Simulation summary

Formula & Symmetry & System & Theory & Result & experiment \\
\hline
K3AuS2 & Ibam & - & HSE06 hybrid DFT & calculated energy band gap 3.24 eV & - \\
tetragonal CoSrPH & #129 & - & r2SCAN meta-GGA & volume 15.9 Å3/atom & - \\
CaW2O7 & P312 & - & HSE06 hybrid DFT & magnetization M 0.00 μ_B/atom & - \\
ZnNiF4 & P21/c & - & r2SCAN meta-GGA & density 5.38 g/cm3; E$_{hull}$ (compound itself excluded from the hull) 38 meV per atom; cohesive energy per atom 3.99 eV atom⁻¹ & - \\
cubic SnHgCa$_{2}$ & #225 & - & HSE06 hybrid DFT & calculated E$_{g}$ (direct) 0.25 eV & - \\
La2Hg2O2Te3 & I-4m2 & - & HSE06 hybrid DFT & calculated E$_{g}$ (direct) 1.33 eV & - \\
orthorhombic UNa$_{2}$F$_{6}$ & #70 & - & r2SCAN+U & formation energy from the elements -3.52 eV atom⁻¹ & - \\
cubic As$_{4}$O$_{6}$ & #217 & - & HSE06+D3 & calculated energy band gap 4.38 eV & As4O6 (phase not stated): band gap = 4.0 eV \\
triclinic Fe$_{2}$OCl$_{4}$ & #2 & - & r2SCAN+U & volume 26.3 Å3/atom & - \\
PbGeTeSe & R3m & - & DFT (PBE) & volume 29.4 Å3/atom & - \\
tetragonal Be$_{4}$NiCo & #123 & - & r2SCAN meta-GGA & formation energy from the elements -0.26 eV atom⁻¹ & - \\
rhombohedral W$_{2}$O$_{3}$ & #167 & spin polarisation off & DFT (PBE) & formation energy from the elements -1.49 eV atom⁻¹ & - \\
delafossite ScAgO$_{2}$ & #166 & - & r2SCANh & calculated energy band gap 3.32 eV & optical gap = 3.8 eV (powder, diffuse reflectance) \\
MnFe2GaO4(OH)4 & P21 & - & r2SCAN meta-GGA & maximum local moment m$_{max}$ 3.81 μ_B; volume magnetization μ$_{0M}$ 0.00 T; energy by which FM order is favored over the best competing order -191 meV per magnetic atom & - \\
trigonal Co$_{9}$H & #164 & - & r2SCAN meta-GGA & volume 9.8 Å3/atom & - \\
orthorhombic RuRb$_{2}$O$_{4}$ & #62 & - & r2SCAN meta-GGA & magnetization M 0.00 μ_B/atom & - \\
NaCuS & Pnma & - & r2SCAN meta-GGA & electronic contribution to the dielectric constant from r2SCAN 4.56 & - \\
rhombohedral Fe$_{4}$Ac$_{3}$LaO$_{12}$ & #167 & - & r2SCAN+U & maximum local moment m$_{max}$ 3.92 μ_B; volume magnetization μ$_{0M}$ 0.00 T; energy by which FM order is favored over the best competing order -266 meV per magnetic atom & - \\
orthorhombic NaOH & - & - & HSE06 hybrid DFT & calculated energy band gap 4.92 eV & - \\
orthorhombic Ba$_{3}$K$_{2}$Se$_{6}$ & #25 & - & r2SCAN+rVV10 & density 4.25 g/cm3; E$_{hull}$ (compound itself excluded from the hull) 46 meV per atom; cohesive energy per atom 3.94 eV atom⁻¹ & - \\
tetragonal AuMnCs$_{2}$Cl$_{6}$ & #139 & - & DFT (PBE) & magnetization M 0.40 μ_B/atom & - \\
rhombohedral ZnCePO & #166 & - & r2SCAN meta-GGA & magnetization M 0.00 μ_B/atom & - \\
monoclinic Au$_{2}$SiS$_{4}$ & #13 & - & r2SCAN+rVV10 & density 5.41 g/cm3; E$_{hull}$ (compound itself excluded from the hull) 79 meV per atom; cohesive energy per atom 3.83 eV atom⁻¹ & - \\
Bi2O3 & P63mc & - & HSE06 hybrid DFT & calculated E$_{g}$ (direct) 2.64 eV & Bi2O3 (β, tetragonal, P-421c): band gap = 2.58 eV \\
SiOS & R-3 & - & HSE06 hybrid DFT & calculated E$_{g}$ (direct) 5.70 eV & - \\
monoclinic BeSO$_{4}$ & #9 & - & PBE0 & volume 12.2 Å3/atom & BeSO4 (I-4): volume = 11.59 Å³/atom (diffraction) \\
orthorhombic Ba$_{3}$SbI$_{3}$ & #51 & - & r2SCAN+rVV10 & calculated energy band gap 1.00 eV & - \\
Sr3IrN3 & P63/m & - & DFT (PBE) & formation energy from the elements -0.51 eV atom⁻¹ & - \\
LuYMgHg & F-43m & - & r2SCAN meta-GGA & formation energy from the elements -0.29 eV atom⁻¹ & - \\
EuCl2 & Pnma & - & r2SCAN+rVV10 & bulk modulus K 42 GPa & - \\
rhombohedral Ba$_{2}$OS & #166 & - & HSE06 hybrid DFT & calculated energy band gap 3.04 eV & - \\
tetragonal Mg$_{2}$BaAs$_{2}$ & #139 & - & HSEsol & formation energy from the elements -1.07 eV atom⁻¹ & - \\